Computed values

AlSbBr6 [C2/m]
functional: r2SCAN+D4
mean atomic volume: 35 Å³/atom

KNaPbBr4 [Imma]
functional: r²SCAN
mean atomic volume: 38 Å³/atom

NaRhGeO4 [P-6]
functional: r²SCAN
mean atomic volume: 10 Å³/atom

pyrochlore lutetium hafnate [Fd$\bar{3}$m]
functional: HSE06
mean atomic volume: 13 Å³/atom

orthorhombic barium hydride
functional: r2SCAN+rVV10
mean atomic volume: 18 Å³/atom
observed: volume = 18.54 Å³/atom (diffraction)

CsTlCdCl$_4$ [P2$_1$/m]
functional: r2SCAN+rVV10
mean atomic volume: 32 Å³/atom

CsTlSnSe$_3$ [Cmc2$_1$]
functional: r2SCAN+rVV10
mean atomic volume: 34 Å³/atom

KInP$_2$S$_7$ [C2]
functional: r²SCAN
mean atomic volume: 26 Å³/atom
observed: volume = 24.74 Å³/atom (diffraction)

LaAuGa$_2$ [Cmcm], NSP calculation
functional: r2SCAN+rVV10
mean atomic volume: 21 Å³/atom

Nb$_2$NiC [P6$_3$/mmc]
functional: r²SCAN
mean atomic volume: 13 Å³/atom

TlNiCoS$_2$ [I$\bar{4}$m2]
functional: r²SCAN
mean atomic volume: 18 Å³/atom

Ag3Al2Te4I [P1]
functional: r2SCANh
mean atomic volume: 32 Å³/atom

Na$_4$ScO$_2$F$_3$ [R$\bar{3}$m]
functional: r²SCAN
mean atomic volume: 12 Å³/atom

BaHg$_2$Sn$_2$ [C2/m]
functional: r²SCAN
mean atomic volume: 30 Å³/atom

Mn3Pt5Zn2 [P4/m]
functional: r²SCAN
mean atomic volume: 14 Å³/atom

NaPt$_7$Zn$_4$ [I4/mmm]
functional: r²SCAN
mean atomic volume: 15 Å³/atom

GaNbBr$_8$ [Cmcm], NSP calculation
functional: r2SCAN+rVV10
mean atomic volume: 32 Å³/atom

Co$_2$OF$_3$ [P2$_1$]
functional: r2SCAN+U
mean atomic volume: 11 Å³/atom

In$_2$PS [P2/m]
functional: r²SCAN
mean atomic volume: 28 Å³/atom

Rb$_2$CuScF$_6$ [Fm$\bar{3}$m]
functional: r2SCAN+rVV10
mean atomic volume: 15 Å³/atom

CsMoTc$_2$As$_3$ [P2$_1$/m]
functional: r2SCAN+rVV10
mean atomic volume: 25 Å³/atom

NaCaBiO$_3$ [P3$_1$]
functional: r2SCAN+rVV10
mean atomic volume: 14 Å³/atom

Na2MgPb [P63/mmc]
functional: r²SCAN
mean atomic volume: 28 Å³/atom
observed: volume = 28.75 Å³/atom (293 K, diffraction)

Hf$_6$Pt$_{16}$Si$_7$ [Fm$\bar{3}$m]
functional: r²SCAN
mean atomic volume: 16 Å³/atom